{"compound": "CEr5Ge3", "space_group": "P63/mcm", "method": "r²SCAN", "width of the spectral range with hyperbolic behavior [eV]": 0.00, "CIELAB chroma": 4, "CIE 1976 lightness (L*)": 72, "colour coordinate a*": -3, "b* color value (+ yellow, − blue)": -3, "lowest principal plasma energy [eV]": 1.20}
{"compound": "Mg7Tl2", "space_group": "P-31m", "method": "Ziman's formula (on r2SCAN's electron-phonon coupling, with PBEsol's spin-orbit correction)", "d ln ρe-ph/dT at room temperature (r2SCAN, SOC-corrected where applicable) [% per K]": 0.352}
{"compound": "F6MgPt", "space_group": "R-3", "method": "r²SCAN", "density ρ [g/cm³]": 5.65, "signed distance to the hull of all other phases (positive above) [meV/atom]": -85, "cohesive energy [eV atom⁻¹]": 4.01}
{"compound": "CuCo2S4", "space_group": "Fd-3m", "system": "wavelength: 248, thickness: 10", "method": "r2SCAN, for the best-conducting or the mean polarisation", "remark": "above a zero of ε1 at 0.93 eV that is too damped to count", "lowest plasmon energy (best-conducting or mean polarization) [eV]": 4.94}
{"compound": "MgO4Ti2", "space_group": "I41/a", "method": "r2SCAN+U with the gap of HSE06, with independent particles", "film k at 193 nm": 0.46, "film refractive index at 193 nm": 2.35}
{"compound": "Pd2SrZn2 (112) surface", "space_group": "I4/mmm", "method": "r²SCAN", "γ_surf [J/m^2]": 1.0}
{"compound": "BaGa4O7", "space_group": "C2/c", "method": "r²SCAN", "aa component of the lattice thermal conductivity tensor at room temperature (BTE with r2SCAN force constants) [W/(m K)]": 4.03, "κL along b at room temperature (r2SCAN, phonon BTE) [W/(m K)]": 3.70, "lattice thermal conductivity along [001] at room temperature obtained by solving the BTE with r2SCAN force constants [W/(m K)]": 6.14, "MFP below which phonons contribute 50% of κ_lat at room temperature (r²SCAN, BTE) [nm]": 56.4, "mean κ_lat at room temperature with no phonon–isotope scattering (r2SCAN phonon BTE) [W/(m K)]": 4.67, "proportion of heat-carrying phonon scattering due to four-phonon interactions in an r2SCAN BTE calculation at room temperature [%]": 11.8}
{"compound": "GeOTi3", "space_group": "Cmcm", "method": "r²SCAN", "defect-free London length λL calculated with r2SCAN, including the spin-orbit correction if any [nm]": 81, "ξ0 (clean limit, r2SCAN + any SOC correction) [nm]": 361, "λ⟨ω²⟩ (r2SCAN, with any SOC correction) [meV²]": 462, "ω_log (r2SCAN, with any SOC correction) [meV]": 26.1}
{"compound": "MgS3Sc2", "space_group": "P-3m1", "method": "r²SCAN", "reflectivity difference ΔR between polarisations at λ = 555 nm [points]": 23}
{"compound": "Be5Te3Se2", "space_group": "I-4m2", "system": "(100) surface", "method": "r2SCAN+rVV10", "γ_surf [J/m^2]": 0.6}
{"compound": "Er3Fe4Ge4", "space_group": "Immm", "method": "r²SCAN", "V/N [Å³ per atom]": 17}
{"compound": "CHf4N", "space_group": "Imma", "method": "r²SCAN", "V/N [Å³ per atom]": 16}
{"compound": "SrAlSi", "space_group": "P-6m2", "system": "(10-11) surface", "method": "GGA-PBEsol", "γ_surf [J/m^2]": 0.8}
{"compound": "Cu2BeSiTe4", "space_group": "I-42m", "method": "strained cells' levels (r2SCAN, without spin-orbit coupling)", "valence-band deformation potential [eV]": 2.1}
{"compound": "GdVO4", "space_group": "I41/amd", "method": "Boltzmann equation in the hybrid HSE06", "relative coherence contribution to the lattice thermal conductivity at room temperature (BTE, HSE06) [%]": 4.95, "average frequency-normalised phonon broadening at room temperature at the HSE06 level [%]": 1.9}
{"compound": "Sb3Te6Y", "space_group": "P21/m", "method": "derived from AMSET without the carriers' screening of phonons (r2SCAN's bands fitted to HSE06's, with spin-orbit coupling), and from the phonons' Boltzmann equation (r2SCAN+rVV10)", "dimensionless figure of merit at 900 K, optimised over electron concentration, with the phonon thermal conductivity scaled from 300 K": 1.024}
{"compound": "SrV2O6", "space_group": "Pbcn", "method": "Boltzmann equation in r2SCAN", "off-diagonal fraction κOD/κL at room temperature (BTE, r2SCAN) [%]": 22.00, "κph anisotropy ratio (max/min, 300 K, r2SCAN-BTE)": 2.23, "lowest directional κL at room temperature (r2SCAN, phonon BTE) [W/(m K)]": 1.77, "r2SCAN BTE mode-averaged phonon linewidth normalized by frequency at room temperature [%]": 3.00, "r2SCAN BTE lattice thermal conductivity at room temperature, averaged over x, y and z [W/(m K)]": 2.76}
{"compound": "Pb3Y", "space_group": "Pm-3m", "measured": "volume 28.05 Å³/atom (diffraction)", "method": "r2SCAN+rVV10", "V/N [Å³ per atom]": 28}
{"compound": "Ta3Nb7", "space_group": "C2/m", "method": "G0W0@r2SCAN", "G0W0 electron lifetime at 2 eV [fs]": 7.2, "mean free path for inelastic scattering of 2 eV electrons at the G0W0 level [nm]": 5.0, "mean free path for inelastic scattering of 5 eV electrons at the G0W0 level [nm]": 0.7, "G0W0 quasiparticle lifetime of holes 2 eV below the Fermi level [fs]": 2.9, "G0W0 hole inelastic mean free path at 2 eV [nm]": 1.1}
{"compound": "LuOPZn", "space_group": "R-3m", "method": "r²SCAN", "formation energy from the elements [eV atom⁻¹]": -2.0}
{"compound": "orthorhombic dibismuth triselenide", "method": "Meep, on r2SCAN+rVV10 with the gap of HSE06", "wire grid polarizer contrast ratio at 193 nm [dB]": 8.2, "WGP transmission T (λ = 193 nm) [%]": 25}
{"compound": "MgNaO4V", "space_group": "Cmcm", "method": "r2SCAN+U", "remark": "without LO-TO splitting", "maximum zone-center phonon frequency (no LO-TO splitting) [cm^-1]": 942}
{"compound": "monoclinic tantalum(IV) telluride", "space_group": "C2/m", "method": "r²SCAN", "plasma frequency anisotropy ωp,mid/ωp,max along the principal axes": 0.42, "fraction of incident solar radiation absorbed by a flat surface [%]": 56, "negative of the ratio of the real to the imaginary part of the permittivity at 1550 nm": 0.00, "R at 1550 nm [%]": 58, "reflectivity difference ΔR between polarisations at λ = 1550 nm [points]": 28}
{"compound": "Ba3Pd2Hg3", "space_group": "Cmcm", "method": "r²SCAN", "net spin moment [μB per atom]": 0.0}
{"compound": "Y2CTe", "space_group": "P63/mmc", "system": "(10-10) surface", "method": "r²SCAN", "γ_surf [J/m^2]": 0.8}
{"compound": "GeSe2Sr", "space_group": "Pmc21", "method": "r2SCAN+rVV10", "theoretical electronic band gap [eV]": 0.9}
{"compound": "SmCo3B2", "space_group": "P6/mmm", "method": "r²SCAN", "formation energy from the elements [eV atom⁻¹]": -0.4}
{"compound": "O4Sr3Zn", "space_group": "R-3c", "method": "Boltzmann equation in r2SCAN", "off-diagonal fraction κOD/κL at room temperature (BTE, r2SCAN) [%]": 17.41, "κph anisotropy ratio (max/min, 300 K, r2SCAN-BTE)": 1.07, "lowest directional κL at room temperature (r2SCAN) [W/(m K)]": 2.85, "r2SCAN BTE mode-averaged phonon linewidth normalized by frequency at room temperature [%]": 3.66, "r2SCAN BTE lattice thermal conductivity at room temperature, averaged over x, y and z [W/(m K)]": 2.92}
{"compound": "Bi3InS6", "space_group": "R3m", "method": "strained cells' stresses (r2SCAN+rVV10)", "input longitudinal modulus for the AMSET calculation [GPa]": 58}
{"compound": "AgCa3O4", "space_group": "Pm-3m", "method": "r²SCAN", "net spin moment [μB per atom]": 0.0}
{"compound": "Zn2Ge3O8", "space_group": "P63mc", "method": "r2SCAN+U", "G-modulus [GPa]": 72, "Young's modulus E [GPa]": 190}
{"compound": "sulvanite-type copper niobium selenide", "method": "r²SCAN", "V/N [Å³ per atom]": 23}